DFT results

At the HSE06 level, Be1 K2 O8 S2 in #1 shows a theoretical minimum direct band gap of 6.71 eV, a D_calc of 2.33 g/cm3 and an energy relative to the most stable decomposition products of 49 meV per atom.
At the HSE06 level, Bi1 Cs1 Na1 Sb1 in #19 shows a theoretical minimum direct band gap of 0.44 eV.
According to HSE06, FeTaO4 in P2/c has a theoretical minimum direct band gap of 3.70 eV.
According to HSE06, CuScS2 in P3m1 has a theoretical minimum direct band gap of 2.68 eV. In the lab, CuScS2 (P3m1) shows a smallest direct gap of 2.3 eV (optical absorption).
At the HSE06 level, Br4 I1 In1 Pb2 in #140 shows a theoretical minimum direct band gap of 2.50 eV.
According to r2SCANh, Cd3 Cu1 Na1 S4 in #160 has a theoretical minimum direct band gap of 0.87 eV, a D_calc of 4.56 g/cm3 and an energy relative to the most stable decomposition products of 9 meV per atom.
At the r2SCAN+U level, Ni1 O2 Rb1 in #122 shows a theoretical minimum direct band gap of 1.87 eV.
According to HSE06, Cu1 K2 Li1 O2 in #69 has a theoretical minimum direct band gap of 3.03 eV.
According to HSE06, ordered Na2Se0.75S0.25 in #139 has a theoretical minimum direct band gap of 3.11 eV.
At the HSE06 level, F3 Pb1 Rb1 in #33 shows a theoretical minimum direct band gap of 5.09 eV.
At the HSE06 level, LiAlSi2O6 in C2 shows a theoretical minimum direct band gap of 7.22 eV.
At the HSE06 level, Au1 La1 O3 in #57 shows a theoretical minimum direct band gap of 3.51 eV.